{"compound": "Ga2Y", "space_group": "P6/mmm", "system": "(11-20) biaxial strain, ε = -2.25%", "method": "r2SCAN", "remark": "doubtful: the average over energy may be far from the value at the Fermi level itself, and can even change the other way", "density of states within about 0.2 eV of the Fermi energy [states/eV per atom]": 0.383}
{"compound": "MoVCSi", "space_group": "P3m1", "method": "MACE-MPA-0 (machine-learned potential)", "lowest optical phonon frequency at Γ (imaginary shown as negative) [cm^-1]": 150.6}
{"compound": "InBr", "space_group": "Cmcm", "expt.": "volume = 32.67 Å³/atom (diffraction)", "method": "PET-OMat-S (machine-learned potential)", "cell volume per atom [A^3/atom]": 34}
{"compound": "hcp Li", "space_group": "P63/mmc", "system": "under uniaxial strain of +3% in the [0001] direction", "expt.": "unstrained Li (Im-3m): resistivity = 8.55 μΩ cm (DC); unstrained Li (bcc, Im-3m): resistivity = 9.35 μΩ cm (295 K); unstrained Li (phase not stated): electron–phonon coupling constant = 0.25 (point-contact (transport-like) lambda, free-electron model, point-contact spectroscopy)", "method": "PBEsol", "basal-plane ρe-ph at 300 K [μΩ·cm]": 9.338, "phonon-induced electrical resistivity in the c direction at 300 K [μΩ·cm]": 10.29, "electron-phonon coupling constant λ": 0.348, "electron MFP at 300 K [nm]": 10.85}
{"compound": "fluorite CdF2", "system": "(001) biaxial strain, ε = +2.4%", "expt.": "unstrained CdF2 (Fm-3m): smallest direct gap = 8.7 eV", "method": "r2SCAN", "computed smallest direct gap [eV]": 4.106}
{"compound": "zincblende AlAs", "space_group": "F-43m", "system": "constrained to the GaAs lattice", "method": "PBEsol", "average nearest-neighbor distance ⟨dNN⟩ [angstrom]": 2.453, "average nearest-neighbor distance at the 4-coordinate Al site [angstrom]": 2.453}
{"compound": "4H-Au", "space_group": "P63/mmc", "method": "PBEsol", "remark": "without LO-TO splitting", "top zone-centre optical mode [cm^-1]": 149}
{"compound": "KO3Br", "space_group": "R3m", "method": "PBEsol", "computed VBM–CBM gap [eV]": 3.5}
{"compound": "CaCN2", "space_group": "R-3m", "system": "at 5 GPa", "method": "PBEsol", "computed VBM–CBM gap [eV]": 3.7}
{"compound": "ZrAlC2", "space_group": "R-3m", "method": "r2SCAN", "compression modulus [GPa]": 204}
{"compound": "TiTaC2", "space_group": "P4/mmm", "method": "PBEsol", "density of states within about 0.2 eV of the Fermi energy [states/eV per atom]": 0.295, "average Fermi velocity [10⁵ m/s]": 6.971, "direction-averaged Drude plasma frequency [eV]": 6.273, "intraband plasma energy for polarisation parallel to the basal plane [eV]": 6.273, "ωp ∥ c [eV]": 6.272, "product of resistivity and electron mean free path, averaged over directions [10⁻¹⁶ Ω m²]": 9.327}
{"compound": "ordered Ga0.5Al0.5N", "space_group": "P4/mmm", "system": "(001) biaxial strain, ε = -2.4%", "method": "PBEsol", "compression modulus [GPa]": 275}
{"compound": "Zr2CP", "space_group": "P-3m1", "method": "r2SCAN", "compression modulus [GPa]": 171}
{"compound": "body-centered cubic K", "system": "(110) biaxial strain, ε = -0.8%", "expt.": "unstrained K (Im-3m): volume = 75.62 Å³/atom (diffraction)", "method": "r2SCAN", "cell volume per atom [A^3/atom]": 76}
{"compound": "NaCl-type CsF", "system": "(001) biaxial strain, ε∥ = -3%, ε⊥ = 0", "method": "r2SCAN", "remark": "doubtful", "E_strained − E_unstrained [meV/atom]": 12.93}
{"compound": "Cu2O", "space_group": "Pn-3m", "system": "at 16 GPa", "expt.": "Cu2O (Pn-3m) at ambient pressure: volume = 12.96 Å³/atom (diffraction)", "method": "PBEsol", "cell volume per atom [A^3/atom]": 11}
{"compound": "WZrC", "space_group": "P3m1", "method": "PBE", "cell volume per atom [A^3/atom]": 15}
{"compound": "Ru3LaB2", "space_group": "P6/mmm", "method": "PBEsol", "Debye temperature from elastic constants [K]": 461.6}
{"compound": "TaAu", "space_group": "P4/mmm", "system": "constrained to the AuCu lattice", "method": "PBEsol", "average nearest-neighbor distance ⟨dNN⟩ [angstrom]": 2.687, "average nearest-neighbor distance at the 12-coordinate Ta site [angstrom]": 2.718}
{"compound": "VTaC2", "space_group": "P-3m1", "method": "PBEsol", "product of resistivity and electron mean free path, averaged over directions [10⁻¹⁶ Ω m²]": 10.01, "ab-plane ρ × λ [10⁻¹⁶ Ω m²]": 11.95, "ρλ product along [001] [10⁻¹⁶ Ω m²]": 7.552, "Poisson's ratio (Hill)": 0.249, "polycrystalline P-wave velocity [km s⁻¹]": 7.287, "polycrystalline transverse sound velocity [km s⁻¹]": 4.211}
{"compound": "D022 Al3Nb", "space_group": "I4/mmm", "method": "PBEsol", "density of states within about 0.2 eV of the Fermi energy [states/eV per atom]": 0.133, "direction-averaged Drude plasma frequency [eV]": 1.652, "intraband plasma energy for polarisation parallel to the basal plane [eV]": 1.612, "ωp ∥ c [eV]": 1.729, "product of resistivity and electron mean free path, averaged over directions [10⁻¹⁶ Ω m²]": 74.26, "ab-plane ρ × λ [10⁻¹⁶ Ω m²]": 78.36}
{"compound": "rocksalt HfC", "system": "(110) biaxial strain, ε∥ = +1%, ε⊥ = 0", "expt.": "unstrained HfC (rock salt, Fm-3m): resistivity = 45 μΩ cm", "method": "PBEsol", "intrinsic resistivity at 300 K [μΩ·cm]": 14}
{"compound": "SiSn", "space_group": "P-6m2", "system": "+2.25% biaxial strain in the (0001) plane", "method": "r2SCAN", "E_strained − E_unstrained [meV/atom]": 12.81, "average in-plane stress (σxx + σyy)/2 (tensile > 0) [GPa]": 3.236}
{"compound": "B2AsSb", "space_group": "P-4m2", "system": "+2.4% biaxial strain in the (001) plane", "method": "PBE+D4", "lowest optical phonon frequency at Γ (imaginary shown as negative) [cm^-1]": 154.8}